Simulation summary

La2GeMoO8 (I-4) / r2SCAN / volume: 13.7 Å³ per atom
Ta2Al (I4/mmm) / HSE06 / volume: 17.3 Å³ per atom
Zn2SnGeAs4 (I-4) / PBEsol0 / volume: 23.3 Å³ per atom
Cd1 Pb1 Se4 Sn2 (#12), (010) biaxial strain, ε = +1.5% / r²SCAN+rVV10 / volume: 26.9 Å³ per atom
HfAlC2 (P4/mmm) / LDA / volume: 11.0 Å³ per atom
Ba1 Ca1 O8 W2 (#82) / LDA / volume: 14.0 Å³ per atom
1T-platinum ditelluride / rVV10 / volume: 26.6 Å³ per atom [measured: volume 24.43 Å³/atom (diffraction)]
Ge1 Nb2 Sc2 Sn1 (#74) / r2SCAN / volume: 20.3 Å³ per atom